Calculated properties

compound; space group; system; experiment; functional; result
InAl3N2Sb2; Cmm2; -; -; PBEsol; "density 5.005 g/cm^3; average nearest-neighbour interatomic distance 2.175 Å; a-axis length 6.317 Å; unit-cell parameter b 8.426 Å; cell parameter along the c axis 5.824 Å; ⟨dNN⟩ (Sb site, 4-fold coordination) 2.826 Å"
MgAlAsSe; R3m, #160; -; -; PET-OMat-S (machine-learned potential); lowest zone-center optical phonon frequency (negative if imaginary) 61.33 cm-1
SrCaSSe; R3m, #160; -; -; HSE06; computed Eg 3.15 eV
hexagonal ZrO; -; -; ZrO (Fm-3m): volume 12.33 Å³/atom (diffraction); r2SCAN; average volume per atom 12.9 Å³ per atom
Sr2CuO2Cl2; I4/mmm; -; -; r2SCAN; E_form -2.38 eV/atom
Y3Co7Ru2; R-3m, #166; -; -; PBEsol; average volume per atom 14.3 Å³ per atom
PbMoF6; P312; -3% uniaxial strain along [0001]; -; HSE06; "a-axis length 5.590 Å; cell parameter along the c axis 5.229 Å; density 4.895 g/cm^3; average nearest-neighbour interatomic distance 2.021 Å; distance from fluorine to the closest atom in its first coordination shell 1.956 Å; largest F–ligand distance in the first coordination shell 1.956 Å"
SrMnSb2; P4/nmm, #129; +1.5% (001) biaxial strain; unstrained SrMnSb2 (orthorhombic Pnma): ordered moment 4 μB (single crystal, for Mn, 80 K, single-crystal neutron diffraction); SCAN+rVV10; "max. atomic spin moment ms 4.102 μB; strain-induced change in total energy 4.070 meV atom⁻¹; direction-averaged in-plane stress σip (positive for tension) 1.520 GPa"
Ir2NbGe2; I4/mmm; -; -; r2SCAN; density of states N(E) averaged over approximately EF ± 0.2 eV 0.423 states/eV per atom
SbGaO2Se; P4mm, #99; -0.75% (001) biaxial strain; -; r2SCAN0; "computed minimum direct band gap 3.656 eV; optical transition energy (median) 6.764 eV"
Al6NP4As; P3m1, #156; -; -; GFN1-xTB (tight binding); "Voigt–Reuss–Hill shear modulus 32.40 GPa; Young's modulus (Voigt–Reuss–Hill average) 84.44 GPa; elastic stiffness coefficient c11 119.7 GPa; elastic stiffness coefficient c12 54.96 GPa; elastic stiffness coefficient c13 40.01 GPa; elastic stiffness coefficient c33 134.3 GPa"
HfZrMoSe6; P312, #149; -; -; rev-vdW-DF2; E_form -0.99 eV/atom